PdAgP (F-43m)
functional: DFT-PBEsol
V/N: 16.2 Å³/atom

GaTaHfC (P-3m1), +0.5% biaxial strain in the (11-20) plane
functional: PET-MAD-S 1.6 (machine-learned potential)
V/N: 15.3 Å³/atom

LaCo2Ge2 (I4/mmm)
functional: DFT-PBEsol
V/N: 16.5 Å³/atom

MgCa2S3 (P-3m1)
functional: DFT (LDA)
V/N: 20.0 Å³/atom

TaKO3 (Pm-3m), -1.5% biaxial strain in the (110) plane
functional: WC
V/N: 12.4 Å³/atom
expt.: unstrained TaKO3 (Pm-3m): volume = 12.69 Å³/atom (298 K, diffraction)

Ga6PdNd (P4/mmm)
functional: DFT-PBEsol
V/N: 18.3 Å³/atom

Sr3SeTe2 (P-3m1)
functional: MS0
V/N: 35.8 Å³/atom

CdZnPtRh (Pmmm)
functional: BLYP
V/N: 16.9 Å³/atom